Computed values

compound & symmetry & case & method & calculated lowest direct bandgap [eV] & measured \\
\hline
tetragonal AsCa$_2$H(100) surface & P4/nmm & 8.7-Å-thick slab & GW (G0W0 from r2SCAN) & 2.969 & - \\
rhombohedral InPSZn(11$\bar{2}$0) surface & R3m & 16.0-Å-thick slab & HSE06 & 2.137 & - \\
orthorhombic LaO$_2$(100) surface & Immm & 11.1-Å-thick slab & r2SCAN & 1.781 & - \\
monoclinic NbO$_6$ScSr$_2$(010) surface & P2$_1$/c & 11.4-Å-thick slab & HSE03 & 4.225 & - \\
Cs2AgCl7 & I4/mmm & (010) surface, 7.6 Å film & HSE06 & 1.998 & - \\
tetragonal AgBiCl$_6$Rb$_2$(100) surface & I4/m & 11.0-Å-thick slab & SG4 & 2.161 & - \\
KAuCl2 & C2/m & (100) surface, 8.1 Å film & HSE06 & 5.279 & - \\
trigonal Al$_2$GaP$_3$ & P31m & - & PBEsol+D3 & 1.845 & - \\
orthorhombic Ba$_2$F$_6$Pb(001) surface & Immm & 6.4-Å-thick slab & HSE06 & 6.186 & - \\
orthorhombic Au$_2$Ba$_2$Sn(100) surface & Immm & 4.8-Å-thick slab & HSEsol & 0.466 & - \\
rhombohedral ClHLi$_2$(11$\bar{2}$0) surface & R$\bar{3}$m & 8.3-Å-thick slab & HSE06@PBE & 4.580 & - \\
monoclinic Lu$_2$O$_7$Si$_2$(010) surface & P2$_1$/c & 5.3-Å-thick slab & r2SCAN & 4.114 & bulk Lu2O7Si2 (C2/m): optical gap = 7.15 eV (10 K, exciton peak in synchrotron VUV luminescence excitation) \\